DFT results

In4Al2PBi5 [P3m1, No. 156]; PBE0 (remark: doubtful); calculated band gap Eg: 0.2 eV
CuSnGe2O6 [R3, No. 146]; HSE; near-Fermi-level density of states (DOS, window half-width ≈ 0.2 eV): 0.192 states/eV per atom
Pb2Zn2STe2Se [Pm, No. 6]; r²SCAN; atomic volume: 29 A^3/atom
GaAl5SbAs5 [P3m1]; GFN1-xTB (tight binding); frequency of the lowest Γ-point optical mode (negative values denote imaginary frequencies): -35.87 cm⁻¹
Ba2TiS2Se2 [I4/mmm, No. 139], using the Ba2HfS2Se2 cell parameters; r²SCAN; average nearest-neighbor distance: 2.763 Å; mean bond length between the Ti site and its 6 nearest neighbours: 2.523 Å
C49 ZrSi2, external pressure of 3 GPa; r²SCAN; distance from Si to its farthest first-shell neighbor: 2.954 Å; relative volume variation: -2.249 %
C49 TiSi2 [Cmcm]; MS0; atomic volume: 14 A^3/atom; vs experiment: TiSi2 (Fddd): volume = 14.14 Å³/atom (diffraction)
Y3Au3Ag3Al2Ga [Imm2, No. 44]; HSE; near-Fermi-level density of states (DOS, window half-width ≈ 0.4 eV): 0.311 states/eV per atom; mixing energy relative to YAuAgAl and YAuAgGa in the F-43m structure: -4.680 meV/atom
Ta2GeC [R3m, No. 160]; GGA-PBEsol; E_form: -0.5 eV atom⁻¹
Mg4RhPd2Au [R-3m, No. 166], -1% uniaxial deformation along [0001]; GGA-PBEsol; near-Fermi-level density of states (DOS, window half-width ≈ 0.2 eV): 0.422 states/eV per atom; energy relative to the unstrained structure: 0.857 meV/atom; uniaxial normal stress (compression negative): -1.783 GPa
ordered LaZn0.5Cd0.5 [Pmm2, No. 25], using the La2ZnIn cell parameters; GGA-PBEsol; near-Fermi-level density of states (DOS, window half-width ≈ 0.2 eV): 1.014 states/eV per atom; ⟨vF⟩: 2.870 10⁵ m/s; free-carrier plasma energy averaged over all directions: 3.635 eV; directionally averaged resistivity–mean free path product: 15.24 10⁻¹⁶ Ω m²
AlZrZnSn [Pmmm, No. 47]; SOGGA; calculated band gap Eg: 0.0 eV
In2Al5As4P3 [R3m, No. 160], (0001)-plane biaxial strain: -0.5%; mBEEF; calculated band gap Eg: 1.4 eV
CaIn2Se4 [Fd-3m, No. 227]; TASK; directional harmonic mean hole mass ⟨1/mh*⟩⁻¹: 0.910 m0
SrAsH [P21/m]; HSE; shortest Sr–neighbor distance in the first coordination shell: 2.736 Å; distance from Sr to its farthest first-shell neighbor: 2.758 Å
CeScSi [I4/mmm]; MACE-MPA-0 (machine-learned potential); atomic volume: 23 A^3/atom; vs experiment: volume = 24.26 Å³/atom (diffraction)
AgTaNbMo3 [Cmm2, No. 35]; GGA-PBEsol; speed of sound (longitudinal, polycrystalline): 4.931 km/s; isotropic aggregate VS: 2.035 km/s; θD from elastic constants: 270.9 K
Ba2SnNbO6 [Fm-3m, No. 225]; GGA-PBEsol; frequency of the lowest Γ-point optical mode (negative values denote imaginary frequencies): -119.3 cm⁻¹
SrRuO3 [I4/mcm, No. 140], -1% uniaxial deformation along [001]; r2SCAN+SOC; magnetic moment per atom: 0.4 μB per atom; vs experiment: unstrained SrRuO3 (orthorhombic distorted perovskite (GdFeO3 type), Pnma): saturation moment per atom = 0.28 μB (high-field magnetization)
CaMgPd2Al2 [P-3m1, No. 164]; PET-OMAD-S (machine-learned potential); K0: 68 GPa
Hf2ZrAlC4 [Pmmm, No. 47]; AM05; near-Fermi-level density of states (DOS, window half-width ≈ 0.2 eV): 0.388 states/eV per atom
AlB7P8 [P3m1, No. 156]; r²SCAN; atomic volume: 13 A^3/atom
GaAl2As3 [Cmc2_1, No. 36]; LMBJ; calculated band gap Eg: 2.0 eV
Pt2AgCu5 [P4/mmm]; PET-OMat-S (machine-learned potential); frequency of the lowest Γ-point optical mode (negative values denote imaginary frequencies): 79.22 cm⁻¹